DFT results

According to DFT-PBEsol, Hg1 S4 Zn3 (Cm) has a mean atomic volume of 20.6 Å^3/atom.

At the DFT-HSE06 level, F6 Hf1 Hg1 (R-3) shows a mean atomic volume of 19.8 Å^3/atom.

At the DFT-PBEsol level, molybdenum diarsenide (MoAs<sub>2</sub>) (P-6m2) shows a mean atomic volume of 18.5 Å^3/atom. In the lab, MoAs2 (C2) shows a volume of 16.77 Å³/atom (diffraction).

According to DFT-HSE06, Mo5Si (Cmmm) has a mean atomic volume of 14.8 Å^3/atom.

At the r2SCAN+D3(BJ) level, Ba1 Ca1 (R-3m) shows a mean atomic volume of 51.7 Å^3/atom.

At the DFT (LDA) level, Ag3 Ba2 Ga1 (Pmm2) shows a mean atomic volume of 27.0 Å^3/atom.

According to DFT-PBEsol, Al1 B1 N1 P1 (Pmc2<sub>1</sub>) has a mean atomic volume of 10.6 Å^3/atom.

At the r2SCAN+SOC level, BaSrMgMoO6 (F-43m) (at 15 GPa) shows a mean atomic volume of 11.7 Å^3/atom.

According to r2SCAN+D3(BJ), MgO (P42/mnm) has a mean atomic volume of 12.2 Å^3/atom. When MgO (Fm-3m) is measured, the volume is 9.34 Å³/atom (diffraction).

At the SevenNet-l3i5 (machine-learned potential) level, Hg4 Se1 Te5 Zn2 (Cm) shows a mean atomic volume of 33.3 Å^3/atom.

At the r2SCAN+D3(BJ) level, gallium dibromide (GaBr<sub>2</sub>) (C2/m) shows a mean atomic volume of 32.1 Å^3/atom.

At the DFT (LDA) level, Al1 Ga1 S2 Se1 (Cm) (uniaxial strain ∥ [010]: +2.4%) shows a mean atomic volume of 21.9 Å^3/atom.

At the DFT-r2SCAN level, Au2 K1 Rb1 S1 Se1 (Amm2) shows a mean atomic volume of 30.4 Å^3/atom.

According to DFT-PBEsol, Nb1 Si4 V2 W1 (Pmm2) has a mean atomic volume of 14.0 Å^3/atom.

At the rVV10 level, S2 Te2 Ti1 W1 (P-6m2) shows a mean atomic volume of 22.7 Å^3/atom.

At the DFT (LDA) level, Ga1 Nb1 (Cmcm) (-0.5% equibiaxial strain in (010)) shows a mean atomic volume of 15.7 Å^3/atom.